Calculations on chalcopyrite copper indium telluride (-0.75% uniaxial strain along [001]) with DFT-PBEsol yield an energy relative to the unstrained cell of 0.197 meV/atom and a uniaxial stress, positive in tension of -0.267 GPa.
Calculations on sodium gallate (NaGaO₂) (P6₃/mmc) with DFT-PBEsol yield a lowest optical phonon at the zone centre (negative if imaginary) of -147.5 cm⁻¹.
Calculations on ScBiS (P4/nmm) with LAK yield a volume of 25 Å³/atom.
With PBE0, we obtain for aluminium selenide (Al₂Se₃) (Pna2₁) (at 3 GPa) a calculated band gap of 2.5 eV. Experimentally, Al2Se3 (α) at ambient pressure has a band gap of 3.1 eV.
Calculations on monoclinic indium tantalate (+1% biaxial strain in the (010) plane) with DFT-PBEsol yield a calculated smallest direct gap of 3.674 eV.
Calculations on Rb₄MoS₄ (P-43m) with DFT (LDA) yield a net moment of 0.2 μB/atom.
With DFT-PBEsol, we obtain for Nb3Ru5Co4 (Pmmm) a lowest optical phonon at the zone centre (negative if imaginary) of 107.5 cm⁻¹.
Calculations on GdCr₄C₄ (I4/m) with DFT (r2SCAN) (remark: doubtful) yield a net moment of 1.2 μB/atom.
Calculations on ordered Cd₀.₂Hg₀.₄Zn₀.₄S (R3m) with DFT-PBEsol yield a volume of 23 Å³/atom.
With B3LYP, we obtain for C10H7P3 (P-1) a calculated smallest direct gap of 2.918 eV.
Calculations on carbon dioxide (CO₂) (Pnma) (at 1 GPa) with HSE06+D3 yield a volume of 14 Å³/atom. When CO2 (Pa-3) at ambient pressure is measured, the volume is 14.82 Å³/atom (150 K, diffraction).
With M11-L, we obtain for L1₂-ordered Pt₃Ag a mean Fermi velocity of 4.313 10⁵ m/s.
Calculations on Li₄HF₃ (Pm-3m) (-0.75% uniaxial strain along [111]) with DFT (r2SCAN) yield a volume of 8 Å³/atom.
Calculations on Fe₁₃Ge₃ (Pm-3m) with HSE12s yield a net moment of 2.3 μB/atom.
With DFT (r2SCAN), we obtain for BaSn (R-3m) an energy of formation of -0.4 eV/atom.
Calculations on ordered Mg₀.₂Hg₀.₄Zn₀.₄Te (C222₁) with DFT-PBEsol (remark: doubtful: it relaxed to a cell whose proportions differ from the given one's by over 8%) yield a volume of 32 Å³/atom.
Calculations on GaBNP (C2/m) with RPA@r2SCAN yield an energy of formation of -0.3 eV/atom.
With PBEsol+SOC, we obtain for Mn₅Fe₃ (Cmmm) a calculated band gap of 0.0 eV.
With DFT (LDA), we obtain for corundum-type vanadium trioxide (R-3c) (-0.5% biaxial strain in the (11-20) plane) a density of states within about 0.2 eV of the Fermi level of 0.683 states/eV per atom, a spin polarisation near the Fermi level of 57.26 % and a largest spin moment on one atom of 0.933 μB. Measurements on unstrained V2O3 (R-3c) find an ordered moment of 1.2 μB (for V).
Calculations on Fe₂Zn₃Ge (P6₃/mmc) with DFT-PBEsol yield a volume of 13 Å³/atom.
Calculations on MnCo₇ (I4/mmm) with DFT-PBEsol yield a volume of 11 Å³/atom.
With r2SCAN+D3(BJ), we obtain for C₁₇H₂₂B₁₀ (P-1) (at 6 GPa) a lattice constant a of 6.261 Å, a lattice constant b of 11.08 Å, a lattice constant c of 11.42 Å, a density of 1.562 g/cm³, a mean distance to the nearest neighbour of 1.158 Å and a shortest distance from H to its first shell of neighbours of 1.070 Å. Measurements on C17H22B10 (P-1) find a = 6.971, b = 11.76, c = 12.98 Å (single crystal, 293 K, single-crystal X-ray diffraction, on the paper's own axes).
With r2SCAN+D3(BJ), we obtain for C2N4O4S3 (C2/c) (at 4.5 GPa) a hole mass (harmonic mean over directions) of 1.917 m_e.
With DFT-PBEsol, we obtain for TiNb₂Al (P4₂/mmc) (on the lattice of TiNb2Sn) a density of states within about 0.2 eV of the Fermi level of 1.484 states/eV per atom.
Calculations on indium(III) antimonide (InSb) (Pmna) with r2SCAN+SOC yield a density of states within about 0.4 eV of the Fermi level of 0.496 states/eV per atom.
Calculations on ordered Cs₁.₅K₁.₅H₂F (C2) with SevenNet-0 (machine-learned potential) yield an energy of formation of -1.0 eV/atom.
With DFT-PBEsol, we obtain for RuIrO4 (Pmn21) (-1.2% biaxial strain in the (001) plane) (remark: doubtful: the average over energy may be far from the value at the Fermi level itself, and can even change the other way) a density of states within about 0.4 eV of the Fermi level of 0.539 states/eV per atom.
With PET-OMat-S (machine-learned potential), we obtain for CsVS₂O₈ (C2/m) a shear modulus (Hill average) of 19.85 GPa, a Young's modulus (Hill average) of 49.22 GPa, a Poisson's ratio (Hill average) of 0.240, a longitudinal speed of sound in a polycrystal of 4.277 km/s, a transverse speed of sound in a polycrystal of 2.503 km/s and an elastic Debye temperature of 325.1 K.
With r2SCAN+SOC, we obtain for TaCu₃ (Fm-3m) a volume of 13 Å³/atom.
With rVV10, we obtain for Ta2MoGe2Si4 (C2) (at 6 GPa) a density of states within about 0.2 eV of the Fermi level of 0.324 states/eV per atom.
With DFT-PBEsol, we obtain for ordered Mg₀.₄Cd₀.₄Zn₀.₂Se (Imm2) (on the lattice of Mg2Cd2ZnS5) an onset of strong absorption (10 per μm) of 3.196 eV, a reflectance at 589 nm of 23.33 %, a refractive index at 589 nm of 2.865, an extinction coefficient at 589 nm of 0.096, a refractive index at 193 nm of 2.193 and an extinction coefficient at 193 nm of 1.993.
With MACE-MPA-0 (machine-learned potential), we obtain for KBaTa₂O₆ (Fm-3m) a lowest optical phonon at the zone centre (negative if imaginary) of 112.4 cm⁻¹.